Q: What does PBEsol give for MgLi2Cl2Br2 (Cmmm)?
A: The CBM effective mass is 0.33 mₑ.

Task: estimate the PET-OMat-S (machine-learned potential) result for In3AuAs2Te2 (P-4m2) (shear strain of +2.25% between the [110] and [001] directions).
Answer: energy difference ΔE with respect to the unstrained lattice 1.325 meV/atom and shear stress τ 0.592 GPa

Task: estimate the PBEsol result for Ga3P2As (I-4m2) (using the Al3P2As cell parameters).
Answer: calculated direct gap Eg,dir 1.165 eV

Task: estimate the r2SCAN result for BiScLi2Te4 (P2/m) (remark: without LO-TO splitting).
Answer: highest Γ-point phonon frequency 232 1/cm

Q: What does PET-OMAD-S (machine-learned potential) give for Al3Au2Ba (P6/mmm)?
A: The softest optical mode frequency at q = 0 (negative if unstable) is 72.21 1/cm.

Q: What does r2SCAN give for HfAg3KSe4 (P-43m)?
A: The static dielectric constant ε0 is 6.

Q: What does PBEsol give for BaAuGe3 (I4mm)?
A: The mean atomic volume is 22 Å³/atom.

In the lab, Lu2O3 (Ia-3) shows a band gap of 5.5 eV (optical edge).
Q: What does DD-PBE0 give for A-type lutetia (P-3m1)?
A: The calculated electronic band gap is 6.2 eV.